PBEsol predicts that Sc4PAsBiSb (P2/m) has a volume of 21.9 Å3/atom. SevenNet-l3i5 (machine-learned potential) gives NaK2OCl (P4/mbm) a volume of 25.1 Å3/atom. HSE06 gives Ca2Ag2Al (Immm) a volume of 24.6 Å3/atom. Measurements on BaZnO2 (P3121) find a volume of 17.00 Å³/atom (diffraction). rigid-ion Morse (force field) predicts that barium zincate (P3121) has a volume of 17.1 Å3/atom. HSE12s predicts that TiNiCuAl (F-43m) ((001) plane strained biaxially by -1%) has a volume of 12.8 Å3/atom. HSE06 predicts that AlGa3P2N2 (I4/mmm) has a volume of 13.0 Å3/atom. PBEsol predicts that ZrVRu2 (P4/mmm) has a volume of 15.0 Å3/atom. PBEsol predicts that ZrTiPt2Si2 (P-4m2) ((001) plane strained biaxially by -1.5%) has a volume of 17.4 Å3/atom.